First-principles data

## Mg4Pt2GaSn (P-6m2)
mBEEF results
heat of formation: -0.71 eV atom⁻¹

## SnIn4Te7 (P-3m1)
r2SCAN+rVV10 results
heat of formation: -0.35 eV atom⁻¹

## ZnAs2 (I4122)
hybrid DFT (HSE06) results
remark: doubtful: it includes the strain energy of another functional's geometry
heat of formation: -0.17 eV atom⁻¹
experiment: ZnAs2 (P21/c): formation enthalpy = -41.8 kJ/mol (single crystal, 298.15 K)

## MgAg₂SnSe₄ (I-42m)
DFT (LDA) results
heat of formation: -0.40 eV atom⁻¹

## VAs (vanadium arsenide) (I4₁md)
RPA@PBEsol results
remark: doubtful: it includes the strain energy of another functional's geometry
heat of formation: -0.55 eV atom⁻¹

## Co2Pb3 (P-3m1)
GAM results
remark: doubtful: it relaxed to a cell whose proportions differ from the given one's by over 8%
heat of formation: 0.57 eV atom⁻¹

## Ba₂FePbO₆ (Fm-3m)
hybrid DFT (HSE06) results
remark: not the ground state; doubtful: it includes the strain energy of another functional's geometry
heat of formation: -1.78 eV atom⁻¹

## MgTaIr₂ (P4/mmm)
DFT-PBEsol results
heat of formation: -0.49 eV atom⁻¹

## MnPd₇ (R-3m)
PET-OMat-S (machine-learned potential) results
heat of formation: -0.13 eV atom⁻¹

## LiHgSeH (R-3m)
r2SCAN+rVV10 results
remark: doubtful: it includes the strain energy of another functional's geometry
heat of formation: -0.35 eV atom⁻¹

## Al3BAs3Sb (Amm2)
MACE-MPA-0 (machine-learned potential) results
heat of formation: -0.18 eV atom⁻¹

## wurtzite indium antimonide (P6₃mc)
vdW-DF3-opt2 results
heat of formation: -0.06 eV atom⁻¹
experiment: InSb (F-43m): formation enthalpy = -30.5 kJ/mol, or -0.158 eV/atom